MgPt in P4/mmm; r2SCAN meta-GGA; ΔE$_f$: -0.91 eV per atom [experiment: MgPt (P213): formation enthalpy = -157 kJ/mol (give or take 0.022, at 298 K, by solution calorimetry)]